Simulation summary

compound & space group & case & method & remark & calculated direct band gap [eV] & measured \\
\hline
R8 Ge & R-3 & (11-20) surface, 7.4 Å film, hydrogen-capped & DFT (PBE) & - & 1.229 & - \\
β-AlGaO$_3$ (100) surface & C2/m, No. 12 & 17.7 Å thin film & DFT (PBE) & - & 2.977 & AlGaO3 (alloy, R-3c): band gap = 6.45 eV (film, XPS energy-loss onset) \\
α-cristobalite O$_2$Si (100) surface & P4$_1$2$_1$2, No. 92 & 10.0 Å thin film & SCAN & - & 2.697 & bulk O2Si (P42/mnm): optical gap = 8.75 eV (single crystal, 290 K, optical absorption threshold) \\
GeSi5 & I-4m2 & (100) surface, 5.8 Å film, hydrogen-capped & HSE06@PBE & - & 2.188 & - \\
Sb$_2$Te$_3$ & R$\bar{3}$m, No. 166 & isolated sheet, 3-layer slab & r2SCAN+D3(BJ) & - & 0.325 & - \\
GeSi$_3$Sn$_2$ (100) surface & I$\bar{4}$m2, No. 119 & film thickness: 6.2 Å, termination: H & PBE0@PBE & - & 2.337 & - \\
Hg2SSe & Cm & (010) surface, 10.6 Å film & DFT (PBEsol) & - & 0.695 & - \\
Ga$_2$Te$_3$ & Cc, No. 9 & - & HSE06@PBE & - & 1.201 & - \\
LuF3 & P-3m1 & - & WC & - & 7.095 & - \\
ordered MoSSe$_{0.5}$Te$_{0.5}$ & Pm, No. 6 & - & HSE06@PBE & - & 1.537 & - \\
Ta2O5 & Cmmm & - & HSE06@PBE & - & 4.520 & Ta2O5 (Amm2): band gap = 4.0 eV (powder, diffuse reflectance) \\
3R-MoSSe & R3m, No. 160 & isolated sheet, 3-layer slab & HSE06@PBE & - & 1.219 & - \\
Na4H3F & P4/mmm & (110) surface, 7.2 Å film & DFT-LDA & - & 3.380 & - \\
AlAs & - & slab model of the (110) surface, thickness ~14 Å, P replacing the outermost As atoms & DFT (PBEsol) & - & 1.270 & - \\
HSi$_3$ & - & isolated sheet, F substituted for the outermost H atoms & HSE06 hybrid DFT & - & 2.175 & - \\
SSb$_2$SeTe & R3m, No. 160 & isolated sheet, 2-layer slab & DFT-LDA & - & 0.403 & - \\
SSeSn & P3m1, No. 156 & isolated sheet, 3-layer slab & PBE0@PBE & - & 2.446 & - \\
NaInTe2 & I4/mcm & (101) surface, 8.1 Å film & PBE0@PBE & - & 2.534 & - \\
Ag$_2$HgSiTe$_4$ (100) surface & I$\bar{4}$2m, No. 121 & 6.3 Å thin film & HSEsol & - & 1.720 & - \\
ordered Hf$_{0.5}$Zr$_{0.5}$O$_2$ (100) surface & Pmmn, No. 59 & 5.4 Å thin film & HSE06@PBE & - & 4.428 & - \\
Se$_2$SnZn & R3m, No. 160 & isolated sheet, 1-layer & r2SCAN meta-GGA & - & 1.618 & - \\
Cs4PdNiSb4 & C2/m & (010) surface, 7.6 Å film & DFT (PBEsol) & doubtful: the cells may differ in a second way, such as a distortion that only some of them made, so their differences needn't come from the stated change & 0.821 & - \\
O$_2$Ti-II & - & - & HSEsol & - & 4.149 & O2Ti (anatase, I41/amd): smallest direct gap = 3.98 eV (experiment quoted from earlier work) \\
ordered CdS$_{0.25}$Se$_{0.25}$Te$_{0.5}$ (010) surface & Cm, No. 8 & 6.6 Å thin film & DFT (PBEsol) & - & 1.470 & - \\